Computed values

BaAg2Hg2O4 in P4/nbm
functional: r²SCAN+rVV10
cell volume per atom: 17.9 Å³/atom
lab value: volume 18.11 Å³/atom (diffraction)